Computed values

formula & space group & system & theory & remark & result & lab value \\
\hline
Pb2ZrTiO6 & Pmm2 & +0.75% uniaxial strain along [100] & SevenNet-0 (machine-learned potential) & - & atomic volume 14.5 A^3/atom & - \\
hafnium molybdenum nitride HfMoN$_2$ & No. 164 & -1% biaxial strain in the (10-10) plane & GGA-PBE & - & atomic volume 10.9 A^3/atom & - \\
strontium zirconium titanium oxide Sr$_2$ZrTiO$_6$ & No. 99 & - & GGA-PBEsol & - & E$_{form}$ -3.32 eV atom⁻¹ & - \\
rubidium manganese mercury fluoride RbMnHg$_3$F$_9$ & No. 188 & - & r²SCAN & - & largest local spin magnetic moment μ$_{spin}$ 4.560 μB & - \\
ordered Ta$_{0.5}$Nb$_{0.5}$P & No. 123 & - & PET-OMAD-S (machine-learned potential) & - & elastic stiffness c44 27.13 GPa; Poisson's ratio (Voigt–Reuss–Hill average) 0.365; v$_L$ (polycrystal) 5.471 km/s; speed of sound (shear waves, polycrystal) 2.524 km/s; θ$_D$ from the mean sound velocity 337.1 K & - \\
GaIn$_2$Te$_2$Se & No. 71 & - & r²SCAN & - & a-axis lattice constant 4.213 Å; b-axis lattice constant 6.109 Å; c 12.63 Å; mass density 6.473 g/cc; mean NN distance 2.923 Å; minimum first-shell coordination distance d$_{min}$ of Se 2.896 Å & - \\
BiSbSeTe$_2$ & No. 8 & -1% biaxial strain in the (001) plane & PBE+D3(BJ) & - & atomic volume 30.5 A^3/atom & - \\
tin oxide SnO & No. 31 & +0.5% biaxial strain in the (010) plane & PBE+D3(BJ)+SOC & doubtful: it relaxed to a cell whose proportions differ from the given one's by over 8% & atomic volume 17.7 A^3/atom & unstrained SnO (P4/nmm): volume 17.48 Å³/atom (diffraction) \\